Calculated properties

## magnesium acetylide [P4_2/mnm], Mg-site Rh (RhMg), site fraction 1/16
DD-RSH-CAM results
calculated largest gap near EF: 4.196 eV
calculated energy separation between the highest filled and lowest empty states: 4.196 eV
total magnetic moment per cell: 1 μB
highest spin magnetic moment among all atomic sites: 0.790 μB

## ZnCdSeTe [I2_12_12_1]
PBEsol results
calculated largest gap near EF: 0.628 eV
calculated energy separation between the highest filled and lowest empty states: 0.628 eV

## Cd2Zn2S3Te [Pm], neutral Zn-on-Cd antisite (next to 3 S and 1 Te), 32-atom cell
HSE06 results
calculated largest gap near EF: 1.653 eV
calculated energy separation between the highest filled and lowest empty states: 1.653 eV

## SnClI [Pnma]
HSE06 results
calculated largest gap near EF: 3.149 eV
calculated energy separation between the highest filled and lowest empty states: 3.149 eV

## monoclinic magnesium tungstate, Mg-site Sr (SrMg), 12.5% Sr doping
GW (G0W0@r2SCAN) results
calculated largest gap near EF: 5.439 eV
calculated energy separation between the highest filled and lowest empty states: 5.439 eV
expt.: undoped MgWO4 (wolframite, P2/c): band gap 4.06 eV (direct, optical absorption)

## Ba2UNiO6 [Fm-3m]
HSE06 results
calculated largest gap near EF: 3.110 eV
calculated energy separation between the highest filled and lowest empty states: 3.110 eV
highest spin magnetic moment among all atomic sites: 1.695 μB

## Al6InScN8 [C2/m], neutral O interstitial (O(i)), 32 atoms per supercell
TM results
calculated largest gap near EF: 2.251 eV
calculated energy separation between the highest filled and lowest empty states: 2.251 eV

## NiCoCuO4 [Imma]
r2SCAN+rVV10 results
remark: doubtful: a missing or small moment may come from starting with too little spin, or none
calculated largest gap near EF: 0.229 eV
calculated energy separation between the highest filled and lowest empty states: 0.229 eV

## CuCNS [P6_3mc]
DSH results
calculated largest gap near EF: 4.458 eV
calculated energy separation between the highest filled and lowest empty states: 4.458 eV
expt.: band gap 3.6 eV

## CuBa2Si2O7 [P-42_1m], O-site S (SO) (site 1 of 3), site fraction 1/28
r2SCANh results
remark: doubtful
calculated largest gap near EF: 2.573 eV

## ZnBe3S2Se2 [Cmm2], S-site Br (BrS), site fraction 1/8
WC results
calculated largest gap near EF: 2.589 eV
calculated energy separation between the highest filled and lowest empty states: 0.000 eV

## wolframite-type magnesium molybdate [P2/c], Mo-site Ag (AgMo), 12.5% Ag doping
HSE06 results
calculated largest gap near EF: 1.060 eV
calculated energy separation between the highest filled and lowest empty states: 0.959 eV
total magnetic moment per cell: 1 μB
highest spin magnetic moment among all atomic sites: 0.516 μB
expt.: MgMoO4 (C2/m): optical gap 4.97 eV (the energy at which the edge's Urbach tails converge, from 100 to 500 K, by optical absorption, on a single crystal)

## Ga4Se3S [Pmn2_1], neutral H interstitial (H(i)), 32 atoms per supercell
r2SCAN+D3(BJ) results
calculated largest gap near EF: 1.014 eV
calculated energy separation between the highest filled and lowest empty states: 0.000 eV

## MgAuF5 [P-1], In substituting for Mg, 1 in 4
PBEsol results
remark: doubtful
calculated largest gap near EF: 1.621 eV

## Zn6S5Se [C222], neutral S vacancy defect (VS) (site 3 of 3), 24 atoms per supercell
r2SCAN+D4+SOC results
calculated largest gap near EF: 2.146 eV
calculated energy separation between the highest filled and lowest empty states: 2.146 eV

## ZnCd2SeTe2 [I-4m2], neutral antisite Te on the Se sublattice (TeSe), 30 atoms per supercell
PBEsol results
calculated largest gap near EF: 0.651 eV
calculated energy separation between the highest filled and lowest empty states: 0.651 eV